formula; space group; functional; cell volume per atom [Å³ per atom]; observed
SrBi2O6; P-31m; PBEsol; 16.0; volume = 15.77 Å³/atom (diffraction)